DFT results

Q: What does r²SCAN give for RbSnInBr₄Cl₂ in C2, no. 5?
A: The hole mass (harmonic mean over directions) is 4.276 m_e and the highest zone-centre vibration of the computed cell is 232.9 cm⁻¹.

Q: What does GGA-PBEsol give for Cs₂Cu₂Cl₂IBr in Amm2, no. 38?
A: The bulk modulus is 20 GPa.

Task: estimate the r²SCAN result for Cd₂Zn in C2/m, no. 12 (remark: without LO-TO splitting).
Answer: highest zone-center phonon 163 cm⁻¹

Q: What does r²SCAN give for CaSbAsO₆ in P312, no. 149?
A: The hole mass (harmonic mean over directions) is 3.587 m_e.

Q: What does r²SCAN give for Ta₂Ti₂GeSi in P4mm, no. 99 (constrained to the Zr₂Ti₂GeSi lattice)?
A: The mean distance to the nearest neighbour is 2.711 Å and the mean distance from the Ta site to its 5 nearest neighbours is 2.782 Å.

Q: What does HSE give for ordered AlSb₀.₅As₀.₅ in P4/mmm, no. 123?
A: The formation energy is -0.06 eV per atom.

Q: What does SevenNet-0+D3(BJ) (machine-learned potential) give for MgZnCd₂S₂Se₂ in Pm, no. 6?
A: The transverse speed of sound in a polycrystal is 1.842 km/s and the elastic Debye temperature is 212.7 K.

Q: What does MS-PBEl give for La₄BiSbO₄ in Cmmm, no. 65?
A: The volume is 23.4 Å³ per atom.

Task: estimate the r2SCAN+rVV10 result for CaCdO₂ in P3₁21, no. 152.
Answer: formation energy -2.10 eV per atom

Q: What does revTPSS give for SbInS₃ in R3c, no. 161?
A: The formation energy is -0.39 eV per atom.

Task: estimate the r2SCAN+SOC result for orthorhombic platinum monogermanide (ε_biax = -0.75% in the (100) plane).
Answer: calculated band gap 0.00 eV
Experimentally, unstrained PtGe (Pnma) has a band gap of 0 eV (a metal, no gap).

Q: What does PET-OMAD-S (machine-learned potential) give for HfNbZnIn in P4mm?
A: The bulk modulus is 122 GPa.

Task: estimate the PET-MAD-S 1.6 (machine-learned potential) result for LaYTl₂Te₄ in P2/m, no. 10.
Answer: bulk modulus 29 GPa

Task: estimate the PBEsol+SOC result for TaNb2W2Mo in Cmmm.
Answer: calculated band gap 0.00 eV

Task: estimate the r²SCAN result for Sc2AsTe in P63/mmc.
Answer: volume 22.8 Å³ per atom

Task: estimate the HISS result for ZrV₄W in F4̄3m, no. 216.
Answer: volume 14.8 Å³ per atom